First-principles data

CoI2, sheet | PET-OMat-S (machine-learned potential) (remark: without LO-TO splitting) | highest-frequency Γ mode without LO–TO splitting 188 cm-1
zinc-blende SnC [F-43m] | PET-OMAD-S+D3(BJ) (machine-learned potential) (remark: without LO-TO splitting) | highest-frequency Γ mode without LO–TO splitting 569 cm-1
MgIn₃ [No. 221] | r2SCAN (remark: without LO-TO splitting) | highest-frequency Γ mode without LO–TO splitting 162 cm-1
PbRu₃O₈ [No. 12] | MACE-MPA-0 (machine-learned potential) (remark: without LO-TO splitting) | highest-frequency Γ mode without LO–TO splitting 618 cm-1
Ge3Si [C2/m], -1.6% biaxial strain in the (100) plane | PET-OMAD-S (machine-learned potential) (remark: without LO-TO splitting) | highest-frequency Γ mode without LO–TO splitting 464 cm-1
TiMoN₂ [No. 164], using the ZrMoN₂ cell parameters | PET-OMAD-S (machine-learned potential) (remark: without LO-TO splitting) | highest-frequency Γ mode without LO–TO splitting 479 cm-1
ordered Sn₀.₂₅Si₀.₇₅ [No. 115] | PBE (remark: without LO-TO splitting) | highest-frequency Γ mode without LO–TO splitting 443 cm-1
hafnium orthosilicate (HfSiO₄) [No. 65] | PET-OMat-S (machine-learned potential) (remark: without LO-TO splitting) | highest-frequency Γ mode without LO–TO splitting 832 cm-1; vs experiment: HfSiO4 (I41/amd): highest zone-centre phonon = 1022 cm⁻¹ (powder, Raman spectroscopy)
Co₃NiPt₄ [No. 229] | PET-OMat-S (machine-learned potential) (remark: without LO-TO splitting) | highest-frequency Γ mode without LO–TO splitting 222 cm-1
zinc blende indium(III) arsenide | PBEsol+D3(BJ) (remark: without LO-TO splitting) | highest-frequency Γ mode without LO–TO splitting 222 cm-1; vs experiment: highest zone-centre phonon = 218.7 cm⁻¹ (zinc blende, 300 K, micro-Raman backscattering)
wurtzite ZnO [P63mc], -1.6% uniaxial strain along [1-100] | PBE (remark: without LO-TO splitting) | highest-frequency Γ mode without LO–TO splitting 512 cm-1; vs experiment: ZnO (P63mc): highest zone-centre phonon = 552 cm⁻¹ (the silent B1 mode, at 10 K, by inelastic neutron scattering, on a single crystal)
ordered HgS₀.₅Se₀.₅ [No. 166] | PET-OMat-S (machine-learned potential) (remark: without LO-TO splitting) | highest-frequency Γ mode without LO–TO splitting 161 cm-1
HfSiC₂ [No. 160] | PBEsol (remark: without LO-TO splitting) | highest-frequency Γ mode without LO–TO splitting 782 cm-1
Zr₂Fe [No. 140], ε_[100] = +0.5%, uniaxial | PET-OMat-S (machine-learned potential) (remark: without LO-TO splitting) | highest-frequency Γ mode without LO–TO splitting 216 cm-1
SnPtS₄ [No. 10] | PBE+D3(BJ) (remark: without LO-TO splitting) | highest-frequency Γ mode without LO–TO splitting 332 cm-1
ordered Sn₀.₅Ge₀.₂₅Si₀.₂₅ [No. 115], under biaxial strain of -1.5% in the (001) plane, other dimensions fixed | PET-OMat-S (machine-learned potential) (remark: without LO-TO splitting) | highest-frequency Γ mode without LO–TO splitting 333 cm-1